First-principles data

optPBE-vdW gives PbSn2S3 in P-3m1 (-1.5% uniaxial strain along [1-100]) a calculated bandgap of 0.00 eV.
r2SCAN0 gives Mg2TiO4 (magnesium titanium oxide) in Imma a calculated bandgap of 6.24 eV.
HSE06 gives Ga5AlB2N8 in P3m1 (at 12 GPa) a calculated bandgap of 4.30 eV.
DD-RSH-CAM gives AgAu3Al4O8 (silver gold aluminum oxide) in R-3m a calculated bandgap of 2.36 eV.
r2SCAN gives Sn3Zn3Se4Te2 in C2/m a calculated bandgap of 0.00 eV.
mBJ gives RbCuMnTe2 (rubidium copper manganese telluride) in I-4m2 (-2.4% uniaxial strain along [001]) a calculated bandgap of 0.87 eV.
HSE06 gives Tl5Br4I in C2/m (+1.5% biaxial strain in the (001) plane) a calculated bandgap of 2.77 eV.
DD-r2SCANH gives C16H48Ge4Ga2P2 in P-1 a calculated bandgap of 6.78 eV.
HSE06 gives TaO2 (tantalum oxide) in P2_1/c a calculated bandgap of 0.94 eV. As measured, TaO2 (P42/mnm) has a band gap of 0.3 eV (film, spectroscopic ellipsometry).
HSE06 predicts that the Zr-Ag-Al compound ZrAgAl in P-62m (on the lattice of ZrPtAl) has a calculated bandgap of 0.00 eV.
HSE06 gives AlTlAgNaS4 in I-4 a calculated bandgap of 2.22 eV.
HSE06 gives Sr2SnI6 (strontium tin iodide) in R-3m a calculated bandgap of 2.49 eV.
GW (G0W0 from HSE06) gives Ag2O3 (silver oxide) in Fdd2 (-1% biaxial strain in the (100) plane) a calculated bandgap of 1.87 eV.
v2-sregTM predicts that Fe6In2N in Fm-3m has a calculated bandgap of 0.00 eV.
HSE12 gives Sn4K4As2SbP in Cm a calculated bandgap of 1.06 eV.
AM05 predicts that Si5C2Ge3 in R3m has a calculated bandgap of 0.00 eV.
GW (G0W0 from HSE06) predicts that CdMgSi2As4 in I-4 has a calculated bandgap of 1.93 eV.
r2SCAN gives SnHgCuNaTe4 in I-4 (remark: doubtful: the gap is so narrow that the bands may be crossed or inverted) a calculated bandgap of 0.02 eV.
HSE06 predicts that Zr2TiWN4 (zirconium titanium tungsten nitride) in C2/m has a calculated bandgap of 0.00 eV.
r2SCAN0 gives Zn2Pb2SrBaN4 in Amm2 a calculated bandgap of 1.47 eV.
r2SCAN predicts that CsICl6 in R-3 (-4.5% biaxial strain in the (0001) plane) has a calculated bandgap of 2.63 eV.
PBEsol gives the Co-Pt-Pd-Ni compound Co2Pt2PdNi in P4mm (+1.5% biaxial strain in the (001) plane, other dimensions held) a calculated bandgap of 0.00 eV.
r2SCAN predicts that the Ti-Co compound TiCo in Pm-3m (-2.4% uniaxial strain along [111]) has a calculated bandgap of 0.00 eV. As measured, unstrained TiCo (Pm-3m) has a band gap of 0 eV (a metal, no gap).
evGW@r2SCAN predicts that MnLiPO5 in P-1 has a calculated bandgap of 3.77 eV.